Computed values

formula  space group  case  theory  remark  result  measured
TiCu  No. 187  -  EAM (force field)  doubtful: it relaxed to a cell whose proportions differ from the given one's by over 8%  single-crystal elastic constant C44 36.99 GPa  -
BiRuLa2O6  R3  at 10 GPa  PET-OMat-S (machine-learned potential)  -  volume 13.7 Å^3/atom  -
Fe  No. 229  initial structure: Fmmm  SevenNet-l3i5 (machine-learned potential)  -  bulk modulus B 103 GPa  bulk modulus 165 GPa
fluorite CaF₂  -  -  DFT-PBEsol  without LO-TO splitting  highest Γ-point phonon frequency 320 cm-1  highest zone-centre phonon 320 cm⁻¹ (fluorite, Raman spectroscopy)
Cu₄In₃AlO₈  No. 12  -1.5% biaxial strain parallel to (001)  DFT-PBEsol  -  electron effective mass m* 0.52 m₀  -
ZnGeBr₆  -  2D sheet, at the lattice parameters of CdGeBr₆  DFT-PBEsol  -  VBM depth below vacuum 7.05 eV  -
HfTaC2  P-4m2  -  DFT-PBE  -  density of states N(E) averaged over approximately E_F ± 0.2 eV 0.327 states/eV per atom; mean Fermi velocity ⟨v_F⟩ 6.019 10⁵ m/s  -
Pt₂Ge  No. 194  -  DFT (LDA)  -  density of states N(E) averaged over approximately E_F ± 0.2 eV 0.545 states/eV per atom  -